tetragonal Pd2SrAs2 in I4/mmm, no. 139, +3% equibiaxial strain in (001) by DFT (r2SCAN) (remark: doubtful: the k-mesh, or the interpolation on it, may be too coarse) -> D(E) averaged from about 0.2 eV below to about 0.2 eV above EF 0.394 states/eV per atom
hexagonal tungsten mononitride in P63mc, no. 186 by WC -> D(E) averaged from about 0.2 eV below to about 0.2 eV above EF 0.685 states/eV per atom, mean carrier speed at the Fermi energy 3.949 10⁵ m/s
tetragonal divanadium pentoxide in I4/mmm, no. 139 by DFT (PBE) -> D(E) averaged from about 0.2 eV below to about 0.2 eV above EF 0.312 states/eV per atom
β-tin elemental silicon in I41/amd, no. 141 by DFT (PBE) -> D(E) averaged from about 0.2 eV below to about 0.2 eV above EF 0.345 states/eV per atom, mean carrier speed at the Fermi energy 12.87 10⁵ m/s
orthorhombic platinum monosilicide, [010] axis strained uniaxially by -1% by WC -> D(E) averaged from about 0.2 eV below to about 0.2 eV above EF 0.239 states/eV per atom
cubic NiFeV6 in Pm-3, no. 200 by DFT-LDA -> D(E) averaged from about 0.2 eV below to about 0.2 eV above EF 0.857 states/eV per atom
rhombohedral FeNi in R-3m, no. 166 by MS2 -> D(E) averaged from about 0.2 eV below to about 0.2 eV above EF 0.868 states/eV per atom, mean carrier speed at the Fermi energy 3.741 10⁵ m/s, spin polarisation near the Fermi level -65.24 %, highest spin moment of any atom 2.670 Bohr magnetons; vs measured: FeNi (alloy, Fm-3m): ordered moment = 2.6 μB (for Fe, neutron diffuse scattering)
cubic Laves phase LuAl2 in Fd-3m by SCAN -> D(E) averaged from about 0.2 eV below to about 0.2 eV above EF 0.570 states/eV per atom
tetragonal Pd6FeMn in P4/mmm, no. 123 by RPBE -> D(E) averaged from about 0.2 eV below to about 0.2 eV above EF 0.747 states/eV per atom, spin polarisation near the Fermi level -22.50 %, highest spin moment of any atom 4.003 Bohr magnetons
La2AgZnSb4 in P-4m2, -1% biaxial strain in the (001) plane by DFT (r2SCAN) -> D(E) averaged from about 0.2 eV below to about 0.2 eV above EF 0.185 states/eV per atom, energy difference ΔE with respect to the unstrained lattice 1.946 meV per atom, mean in-plane stress (negative in compression) -1.148 GPa
AuCu3-type Pd3La by DFT-LDA (remark: doubtful) -> D(E) averaged from about 0.2 eV below to about 0.2 eV above EF 0.257 states/eV per atom
1T'-tantalum(IV) telluride in C2/m, no. 12, -4.5% uniaxial deformation along [100], cell otherwise fixed by DFT (PBE) -> D(E) averaged from about 0.2 eV below to about 0.2 eV above EF 0.338 states/eV per atom